DFT results

| crystal | symmetry | system | functional | volume [Å³/atom] | expt. |
|---|---|---|---|---|---|
| Ag9Li | Pmmm | - | PBEsol | 16.5 | - |
| As5In6P | C222 | +2% biaxial strain in the (100) plane | SOGGA11 | 28.8 | - |
| wurtzite HgTe | - | - | LDA | 33.2 | HgTe (F-43m): volume = 33.50 Å³/atom (diffraction) |
| CoNi3Cu2 | P-3m1 | - | HSEsol | 11.1 | - |